rock salt potassium chloride in Fm-3m | GGA-PBEsol (remark: without LO-TO splitting) | highest Γ-point phonon frequency 139 1/cm; vs experiment: highest zone-centre phonon 145.4 cm⁻¹